{"compound": "Pt2 Se6 Sn1", "space_group": "P3̄m1", "method": "LAK", "density of electronic states g(E) within roughly 0.4 eV on either side of the Fermi level [states/eV per atom]": 0.088}
{"compound": "La1 O4 Sb1", "space_group": "Pbcn", "system": "(1 0 0) surface plane, thickness t = 8.1 Å", "method": "DFT-PBE", "remark": "doubtful: it includes the strain energy of another functional's geometry", "surface energy γ [J/m^2]": 1.12}
{"compound": "bcc K", "method": "DFT-r2SCAN", "remark": "doubtful", "mean atomic volume [A^3/atom]": 76.4, "experiment": "volume = 75.62 Å³/atom (diffraction)"}
{"compound": "CdZnSeTe", "space_group": "R3m", "system": "(11-20) surface, 8.4 Å film", "method": "DFT (LDA)", "surface energy γ [J/m^2]": 0.27}
{"compound": "Ba1 Hf1 O6 Sn1 Sr1", "space_group": "P2/m", "method": "SevenNet-0 (machine-learned potential)", "shear modulus (VRH average) [GPa]": 84.89, "E_VRH [GPa]": 214.1, "largest normal-mode wavenumber at the simulation cell's Brillouin-zone center [1/cm]": 733.0, "ν (Hill average)": 0.261, "longitudinal acoustic velocity (polycrystalline average) [km/s]": 6.063, "transverse elastic wave velocity in the polycrystal [km/s]": 3.449}
{"compound": "Ba2 Fe1 O6 Ta1", "space_group": "P4/mmm", "method": "DFT-r2SCAN", "remark": "not the ground state", "density of electronic states g(E) within roughly 0.4 eV on either side of the Fermi level [states/eV per atom]": 0.136, "near-EF spin polarization [%]": -65.69, "max. atomic spin moment ms [μB]": 4.004}
{"compound": "fcc Ca", "space_group": "Fm-3m", "method": "WC", "density of electronic states g(E) within roughly 0.2 eV on either side of the Fermi level [states/eV per atom]": 1.285, "average vF [10⁵ m/s]": 3.601}
{"compound": "Al1 H1 N2 Sn1", "space_group": "P6̄m2", "system": "neutral Al_{Sn} defect, relative to the pure elements, supercell of 30 atoms", "method": "DFT-PBE", "remark": "doubtful: it includes the strain energy of another functional's geometry", "ΔEf [eV]": -1.11}
{"compound": "ordered Zr₀.₅Ti₀.₅O₂", "space_group": "P2₁", "system": "(0 0 1) surface plane, thickness t = 10.3 Å", "method": "DFT-r2SCAN", "mean nearest-neighbour distance [Å]": 1.970, "film thickness measured between the outermost atomic centers [Å]": 9.384, "shortest nearest-neighbor distance [Å]": 1.887}
{"compound": "Mg1 S3 Zn2", "space_group": "P3m1", "system": "Te_{S} defect (site 5 of 6), substitution level 1/24", "method": "DFT-PBEsol", "energy of substitution [eV]": 1.89}
{"compound": "B2 TiRu", "method": "DFT-PBE", "density of electronic states g(E) within roughly 0.2 eV on either side of the Fermi level [states/eV per atom]": 0.265}
{"compound": "Ga1 S1", "system": "Ge_{Ga} defect in a sheet, substitution level 1/18", "method": "DFT-PBE", "work function [eV]": 4.04}
{"compound": "Ni3IrSi4", "space_group": "Pm", "system": "Ga substituting for Si (site 4 of 4), 1 in 16", "method": "PET-MAD-S 1.6 (machine-learned potential)", "energy of substitution [eV]": 0.31}
{"compound": "HfTaNbN3", "space_group": "P21/m", "system": "neutral Ta vacancy, 24-atom cell", "method": "DFT-PBEsol", "average nearest-neighbor outward relaxation at the defect site [Å]": 0.070, "largest displacement of a host atom [Å]": 0.252}
{"compound": "Si8GeCSn6", "space_group": "Amm2", "method": "DFT-PBEsol", "density of electronic states g(E) within roughly 0.4 eV on either side of the Fermi level [states/eV per atom]": 0.168}
{"compound": "2H-WSSe", "space_group": "P63mc", "system": "sheet, 3 layers", "method": "DFT-PBE", "remark": "doubtful", "valence band maximum below the vacuum level [eV]": 3.57}
{"compound": "B1 Nb1 O4", "space_group": "I4₁/amd", "system": "(1 1 0) surface plane, thickness t = 6.5 Å", "method": "WC", "surface energy γ [J/m^2]": 1.58}
{"compound": "YNbO4", "space_group": "P2/c", "method": "DFT-PBE", "remark": "doubtful: it includes the strain energy of another functional's geometry", "heat of formation [eV atom⁻¹]": -3.21}
{"compound": "Ga2 In1 O6 Sc1", "space_group": "R3", "system": "Pb_{In} defect, substitution level 1/4", "method": "RPBE", "total spin magnetic moment of the cell [μB]": 0.992, "max. atomic spin moment ms [μB]": 0.243}
{"compound": "Ga3P3H2", "space_group": "R3m", "system": "sheet, 2 layers", "method": "PET-OMat-S+D3(BJ) (machine-learned potential)", "cleavage energy [J/m^2]": 0.35}
{"compound": "ordered Hf₀.₂₅Zr₀.₂₅Ti₀.₅O₂", "space_group": "C222", "method": "DFT-PBE", "heat of formation [eV atom⁻¹]": -3.27}
{"compound": "ordered Hf₀.₅Zr₀.₅NF", "space_group": "P4̄m2", "method": "DFT-PBEsol", "calculated widest DOS gap near the Fermi level EF [eV]": 3.387, "calculated occupied-unoccupied gap [eV]": 3.387}
{"compound": "Co1 Fe5", "space_group": "Cmmm", "method": "DFT-PBE", "mean atomic volume [A^3/atom]": 11.4}
{"compound": "antiperovskite Sc3InC", "space_group": "Pm-3m", "method": "DFT-PBEsol", "density of electronic states g(E) within roughly 0.4 eV on either side of the Fermi level [states/eV per atom]": 0.312}
{"compound": "auricupride (AuCu₃)", "system": "(1 1 1) surface plane, thickness t = 4.3 Å", "method": "revPBE", "work function [eV]": 4.80}
{"compound": "C1 Mo1 Si1 W1", "space_group": "Pmm2", "system": "N_{C} defect, with 12.5% nitrogen and +0.5% equibiaxial strain parallel to (100) in the ordered crystal's frame", "method": "DFT-PBE", "density of electronic states g(E) within roughly 0.4 eV on either side of the Fermi level [states/eV per atom]": 0.460}
{"compound": "Al3As2Sb", "space_group": "P3m1", "system": "Sn substituting for As (site 1 of 2), 1 in 8", "method": "DFT-PBEsol", "calculated widest DOS gap near the Fermi level EF [eV]": 0.365, "calculated occupied-unoccupied gap [eV]": 0.000}
{"compound": "Hf1 S1 Se1", "space_group": "P3m1", "system": "atomically thin sheet, N = 5 layers", "method": "HSE06@PBE", "calculated band gap Eg [eV]": 1.35}
{"compound": "Mo3 Nb1 S5 Se3", "space_group": "P3m1", "system": "neutral Va_{Se} defect (site 1 of 3), relative to the pure elements, supercell of 36 atoms", "method": "PBE+D3(BJ)", "ΔEf [eV]": 2.97}
{"compound": "Ta2O5", "system": "(010) film, about 13 Å thick", "method": "DFT-PBE", "unit-cell edge length a [Å]": 3.870, "unit-cell parameter b [Å]": 3.906, "mean nearest-neighbour distance [Å]": 1.930, "distance between the outermost atomic planes [Å]": 11.08}
{"compound": "S4 Se2 Sn2 Ti1", "space_group": "Cm", "system": "atomically thin sheet, 1L", "method": "r2SCAN+rVV10", "calculated band gap Eg [eV]": 0.57}
{"compound": "ordered BaZr₀.₅Ti₀.₅O₃", "space_group": "Cm", "system": "neutral Cuᵢ defect, relative to the pure elements, supercell of 30 atoms", "method": "MACE-MPA-0 (machine-learned potential)", "ΔEf [eV]": 3.98}